Crystal & Space group & Case & Theory & Result & experiment \\
\hline
YNbO4 & P2/c & V_O (q = 0) center (3-fold site), 24-atom cell, from the pure elements & DFT (PBEsol) & energy of formation 6.3 eV & - \\
Mg4ZnO5 & Immm & (001)-oriented surface, 14.9 Å film & DFT (PBEsol) & ⟨dNN⟩ 2.063 angstrom; distance between the top and bottom atomic planes of the slab 13.34 angstrom; smallest interatomic separation 1.991 angstrom & - \\
NiZnAl2 & P2_1/m & (100)-oriented surface, 12.4 Å film & BLYP & density of states within about 0.2 eV of the Fermi energy 0.371 states/eV per atom & - \\
SnSiO4 & Pmn2_1 & - & DFT (PBE) & atomic volume 10 Å^3/atom & - \\
WMoTe4 & Pmn21 & - & PBE+D3(BJ) & unit-cell parameter a 3.476 angstrom; b-axis length 6.291 angstrom; length of lattice vector c 13.31 angstrom; ρ_calc 9.012 g/cc; ⟨dNN⟩ 2.731 angstrom; avg. interlayer spacing 6.657 angstrom & - \\
MoPb2 & P6222 & (0001) surface, 10.1 Å film & MACE-MPA-0 (machine-learned potential) & E_surf 0.4 J m⁻² & - \\
CaMoO4 & I4_1/a & - & DFT-LDA & atomic volume 12 Å^3/atom & volume 12.98 Å³/atom (diffraction) \\
ZrO2 & C2/m & Y_Zr center (site 2 of 2), 25% Y & mBJ & M_tot per cell 1 μ_B; largest local spin magnetic moment μ_spin 0.740 μ_B & - \\